| formula | symmetry | case | experiment | theory | computed band gap [eV] |
|---|---|---|---|---|---|
| GaB4N2P3 | R3m | - | - | HSE | 0.00 |
| LiICl2 | P63/mmc | at 2 GPa | - | HSE | 1.77 |
| MgZnS2 | Pm | - | - | HSE | 3.79 |
| Pb4CdS2Se3 | R-3m | - | - | HSE | 0.92 |
| tetragonal spinel TiZn2O4 | - | - | TiZn2O4 (cubic inverse spinel, Fd-3m): optical gap 3.56 eV (direct Tauc plot, phase assigned within multiphase powder, diffuse reflectance Tauc plot) | HSEsol | 4.13 |
| Sr2GeO4 | Fddd | +0.8% uniaxial strain along [100] | - | HSE | 5.19 |
| AlGa7As2Sb6 | Pm | - | - | HSE | 0.43 |
| TiLa3O | Pm-3m | - | - | GGA-PBEsol | 0.00 |
| CdCu2SiSe4 | Ama2 | - | - | HSE | 0.00 |
| AlMn3Ta2 | Cmmm | constrained to the V2Mn3Al lattice | - | PBEsol+DMFT | 0.00 |
| La2BaSe3 | P-3m1 | - | - | HSE | 0.00 |
| Sc3As2Se | P-3m1 | - | - | SCAN | 0.00 |
| Ru3Cu2Co7 | P3m1 | - | - | GGA-PBEsol | 0.00 |
| Ta2Pt | I4/mmm | - | - | M06-SX | 0.00 |
| SnHg4SeTe4 | I4/mmm | - | - | HSE | 0.00 |
| rhombohedral InSe | - | +2.4% (10-10) biaxial strain | unstrained InSe (R3m): band gap 1.35 eV (at an unstated temperature, from exciton peaks in transmission) | HSE06+D3 | 1.23 |